{"compound": "BaSrW2O8", "space_group": "I-4m2", "method": "PBEsol", "ΔHf [eV atom⁻¹]": -2.66}
{"compound": "BaAu2GaGe", "space_group": "P4/nmm", "system": "(100) surface plane, 6.9-Å-thick slab", "method": "HSE12s+SOC", "workfunction [eV]": 3.47}
{"compound": "Sn3Se3S", "space_group": "P21/m", "system": "sheet, 1 layer", "method": "LDA", "ionization potential [eV]": 5.10}
{"compound": "Mo2SSe2Te", "space_group": "Cm", "system": "sheet, layer count 1", "method": "LDA", "remark": "doubtful", "E_vac − E_CBM [eV]": 3.81}
{"compound": "InAl2AsSb2", "space_group": "Imm2", "method": "PBEsol", "mean atomic volume [A^3/atom]": 28.5}
{"compound": "Nb3W", "space_group": "R-3m", "system": "(0001) surface plane, 5.6-Å-thick slab", "method": "HSE06", "remark": "doubtful", "D(E) averaged from about 0.2 eV below to about 0.2 eV above EF [states/eV per atom]": 0.727}
{"compound": "CoPdNi2", "space_group": "P4/mmm", "system": "Mn_Co, site fraction 1/8", "method": "r2SCAN+rVV10", "D(E) averaged from about 0.4 eV below to about 0.4 eV above EF [states/eV per atom]": 0.965, "spin polarisation in the vicinity of the Fermi level [%]": -65.72, "net spin magnetic moment per cell [μB]": 30.76, "largest local magnetic moment (spin contribution) [μB]": 3.583}
{"compound": "ilmenite-type ZnTiO3", "system": "Ag_Zn, site fraction 1/8", "method": "r2SCAN", "unit cell dimension a [Å]": 5.093, "unit cell dimension c [Å]": 13.99, "mean dopant–neighbour distance over the 6 closest atoms [Å]": 2.236, "relative change in mean atomic volume [%]": 1.710}
{"compound": "La3IrIn3Sn2", "space_group": "P31m", "system": "V_La⁰, 27-atom host supercell, chemical potentials taken from the elemental phases", "method": "PBEsol", "formation energy E_f [eV]": 3.25}
{"compound": "marshite (CuI)", "system": "(110) surface plane, 12.6-Å-thick slab", "method": "HSE06", "calculated Eg^dir [eV]": 2.910, "experiment": "bulk CuI (F-43m): band gap = 2.95 eV (298 K)"}
{"compound": "Cr2Ag2SbS6", "space_group": "C2/m", "system": "(010) surface plane, 5.4-Å-thick slab", "method": "HSE06", "average distance from each atom to its closest neighbor [Å]": 2.338, "film thickness (nucleus to nucleus) [Å]": 3.886, "shortest nearest-neighbor distance [Å]": 2.279}
{"compound": "FrCrSe2", "space_group": "R3m", "system": "(11-20) surface plane, 5.8-Å-thick slab", "method": "r2SCAN", "workfunction [eV]": 3.19}
{"compound": "InGaTeS", "space_group": "Ima2", "method": "optB88-vdW", "remark": "doubtful: the cell and its end members may not have kept one structure", "mixing energy relative to InGaTe2 and InGaS2 in the I4/mcm structure [meV/atom]": 27.88}
{"compound": "BaTa2As2O11", "space_group": "R-3m", "system": "Nb_Ta, 12.5% Nb doping", "method": "HLE17", "calculated largest Eg near the Fermi energy [eV]": 2.768, "calculated energy of the lowest unoccupied state relative to the highest occupied state [eV]": 2.768}
{"compound": "YPt4Ge", "system": "(001) film, about 14 Å thick (on the ordered crystal's own axes)", "method": "HISS", "D(E) averaged from about 0.2 eV below to about 0.2 eV above EF [states/eV per atom]": 0.273}
{"compound": "Ta4Rh", "space_group": "I4/m", "system": "(110) surface plane, 15.1-Å-thick slab", "method": "r2SCAN", "workfunction [eV]": 4.05}
{"compound": "KErTe2", "space_group": "R-3m", "method": "PBEsol", "unit cell dimension a [Å]": 4.416, "unit cell dimension c [Å]": 24.37, "theoretical density [g/cm3]": 5.586, "average distance from each atom to its closest neighbor [Å]": 3.165, "mean Er–neighbor distance (6 nearest neighbors) [Å]": 3.060, "experiment": "a = 4.41, c = 24.27 Å (diffraction)"}
{"compound": "Sc4C2F3", "space_group": "P-3m1", "system": "sheet, 2 layers", "method": "BEEF-vdW", "cleavage energy Ecl [J/m²]": 0.21}
{"compound": "Ti5Sb", "space_group": "Cmmm", "system": "(010) surface, 19.5 Å film", "method": "PBEsol", "workfunction [eV]": 4.52}
{"compound": "NaCl-type NpAs", "system": "(001) surface plane, 11.4-Å-thick slab", "method": "optPBE-vdW", "D(E) averaged from about 0.2 eV below to about 0.2 eV above EF [states/eV per atom]": 2.644, "spin polarisation in the vicinity of the Fermi level [%]": 91.99, "largest local magnetic moment (spin contribution) [μB]": 3.782}
{"compound": "spinel MnO2", "method": "PET-OMat-S (machine-learned potential)", "remark": "not the ground state", "mean atomic volume [A^3/atom]": 11.6, "experiment": "MnO2 (P42/mnm): volume = 9.25 Å³/atom (diffraction)"}
{"compound": "HfZrPd2Cu2Al2", "space_group": "P-4m2", "system": "Ga_Al (site 1 of 2), site fraction 1/8", "method": "r2SCAN", "substitution energy E_sub [eV]": 0.32}
{"compound": "Hf2Zr2C3", "space_group": "P-1", "method": "r2SCAN", "unit cell dimension a [Å]": 3.314, "unit-cell edge length b [Å]": 5.702, "unit cell dimension c [Å]": 5.733}
{"compound": "NiAlS2", "space_group": "I-42d", "system": "(110) surface plane, 7.3-Å-thick slab", "method": "HSE06", "ionization potential [eV]": 6.57}